At the DFT (PBEsol) level, ordered HfGe₀.₅Si₁.₅ (C2) shows a ΔEf of -0.58 eV per atom.
According to PET-OMat-S (machine-learned potential), InAs (indium monoarsenide) has a shear modulus (VRH average) of 26.13 GPa, an E_Hill of 66.56 GPa and an energy difference ΔE with respect to the wurtzite phase of -3.08 meV/atom. When it is measured, the shear modulus is 31.4 GPa (zincblende, isotropic polycrystal average) and the Young's modulus is 76 GPa (polycrystal).
At the PBE+D3(BJ) level, LiC₁₂ (P6/mmm) (+2.4% [1-100] uniaxial strain, lateral dimensions fixed) shows an average distance from each atom to its closest neighbor of 1.504 Å, a distance from lithium to the closest atom in its first coordination shell of 2.336 Å and a longest Li bond length in the first coordination shell of 2.354 Å.
According to PBE+D3, laffittite (HgAgAsS₃) ((001)-plane biaxial strain: +1%, cell clamped out of plane) has an orientationally averaged effective hole mass (harmonic average) of 1.246 m₀.
At the DFT (PBE) level, a sheet of TaOBrI (remark: doubtful) shows an electron affinity of 4.11 eV.
At the MACE-MPA-0 (machine-learned potential) level, MoIn (Pm-3m) shows a C11 of 161.4 GPa, a C12 of 182.8 GPa and a C44 of 73.41 GPa.
At the RPBE level, cubic perovskite barium zirconium oxide (+1.5% (001) biaxial strain) shows a mean atomic volume of 15.8 Å3/atom. As measured, unstrained BaZrO3 (Pm-3m) has a volume of 14.73 Å³/atom (diffraction).
At the DFT (r2SCAN) level, CuAgCo₂ (P-6m2) shows a D(E) averaged from about 0.2 eV below to about 0.2 eV above EF of 0.494 states/eV per atom, an average Fermi velocity of 5.477 10⁵ m/s, a spin polarization ratio near the Fermi energy of -44.79 % and a maximum spin magnetic moment on a single atom of 1.958 μB.
According to SevenNet-l3i5 (machine-learned potential), Ta₂ScLaO₈ (P2) has a ΔEf of -3.18 eV per atom.
At the PET-OMat-S (machine-learned potential) level, rutile titanium(IV) oxide (P4₂/mnm) (-1% (001) biaxial strain) shows an E(ε) − E(0) of 2.245 meV/atom and an average in-plane normal stress (+ tensile, − compressive) of -3.390 GPa.
According to DFT (PBEsol), Ni₃Pt₃Fe₂ (P4mm) (-1.5% (001) biaxial strain) has an out-of-plane strain ε⊥ for the (001) orientation of 1.907 %.
According to DFT (PBEsol), Zn₂Mg₂S₃Se (P3m1) (-0.8% (0001) biaxial strain) has a calculated E_gap of 1.81 eV.
At the DFT (PBE) level, YScIn2N4 (Pmm2) shows a ΔEf of -0.73 eV per atom.
At the SevenNet-l3i5 (machine-learned potential) level, CuCd2ZnO4 (P3m1) shows a softest optical mode frequency at q = 0 (negative if unstable) of 33.23 cm^-1.
According to DFT (PBE), a sheet of SnTiSe₄ (+4.8% in-plane biaxial strain) (remark: doubtful) has a D(E) averaged from about 0.2 eV below to about 0.2 eV above EF of 0.338 states/eV per atom.
At the HSE06@PBE level, calcite lutetium orthoborate (+1% (0001) biaxial strain) shows a calculated E_gap of 7.06 eV.
According to SCC-DFTB (tight binding), hcp Ag (P63/mmc) (+0.75% biaxial strain in the (0001) plane) (remark: without LO-TO splitting) has a maximum zone-center phonon frequency (no LO-TO splitting) of 105 cm^-1.
At the DFT (PBE) level, GeCP₂H₅I₃ (Amm2) shows a mean atomic volume of 28.0 Å3/atom.
According to DFT (PBEsol), Cr₂WNbN₂ (P4/nmm) (+0.75% (100) biaxial strain) has a mean atomic volume of 10.8 Å3/atom.
At the DFT (PBEsol) level, CuPtAsS₂ (Cmc2₁) (+1.2% axial strain in the [010] direction) shows a mean atomic volume of 17.2 Å3/atom. In experiments on unstrained CuPtAsS2 (Cmc21), the volume is 17.45 Å³/atom (diffraction).
According to PET-OMat-S (machine-learned potential), PbGe2Si7 (R3m) has a mean atomic volume of 22.8 Å3/atom.
At the DFT (PBE) level, GaNbO₄ (gallium orthoniobate) (Pmc2₁) (remark: doubtful: it includes the strain energy of another functional's geometry) shows a ΔEf of -2.10 eV per atom.
According to PET-OMat-S (machine-learned potential), Zn₂Pb₃S₃Se₂ (R3m) has a ΔEf of -0.47 eV per atom.
According to DFT (PBE), Ti₂SrCaO₆ (P4/mmm) (at the lattice parameters of CaSrSn₂O₆) has a calculated E_gap of 1.61 eV.